formula; symmetry; case; measured; theory; remark; result
TaNb2N3; P-3m1; under 10 GPa; -; GGA-PBE; -; DOS near EF (about ±0.2 eV) 0.438 states/eV per atom
TlAlSb2; P-4m2; -; -; SevenNet-l3i5 (machine-learned potential); -; ΔHf 0.0 eV atom⁻¹
NaCl-type GaN; -; [111] axis strained uniaxially by -0.8%; unstrained GaN (P63mc): volume 11.52 Å³/atom (diffraction); DFT-LDA; -; average volume per atom 9 Å3/atom
PdNi; R-3m; -; -; MEAM (force field); -; average volume per atom 13 Å3/atom
BaPbHf2O6; P4/mmm; -; -; GGA-PBE; doubtful; average electron effective mass 0.76 m₀
ordered W0.75Mo0.25S2; P-6m2; at the lattice parameters of W3MoSe8; W0.75Mo0.25S2 (alloy, P63/mmc): optical gap 1.9 eV (1 layer, reflectance contrast at room temperature); PBE0@PBE; -; computed lowest direct bandgap 2.296 eV
CdZnGa4O8; F-43m; (110) biaxial strain, ε = -3.6%; -; SevenNet-l3i5 (machine-learned potential); -; average volume per atom 11 Å3/atom
PbZrO3; Amm2; +2% uniaxial strain along [010]; "PbZrO3 (Amm2): a = 4.134, b = 5.89, c = 5.897 Å (diffraction, on the paper's own axes); unstrained PbZrO3 (Pbam): density 8.3 g/cm³"; r²SCAN; -; "unit-cell edge length a 4.115 Å; b lattice parameter 6.013 Å; unit cell dimension c 5.982 Å; crystal density 7.773 g cm⁻³; mean nearest-neighbor separation 2.102 Å; minimum first-shell coordination distance d_min of Pb 2.342 Å"
KYTi2O6; Amm2; -; -; GGA-PBEsol; -; direction-averaged hole mass mh (harmonic mean) 1.301 m₀
In3AlGa2Se6; -; 2D slab, biaxial strain ε∥ = +2.4%; -; HSE06@PBE; doubtful; electron affinity 4.3 eV
PbSb; Fm-3m; -; -; GGA-PBE; -; "crystal density 8.415 g cm⁻³; mean nearest-neighbor separation 3.190 Å; unit-cell edge length a 6.380 Å; average distance from the Sb site to its 6 nearest neighbors 3.190 Å"
CoCu; Cmmm; -; -; GGA-PBEsol; -; net magnetization 0.8 μ_B/atom